orthorhombic Ca3NAs [Pnma] by SevenNet-0 (machine-learned potential) → cell volume per atom 21.8 Å³/atom; vs measured: volume 21.54 Å³/atom (diffraction)